First-principles data

[DFT-r2SCAN] NaAu(IO3)4 in P1: volume per atom = 15.7 A^3/atom [experiment: volume 15.52 Å³/atom (293 K, diffraction)]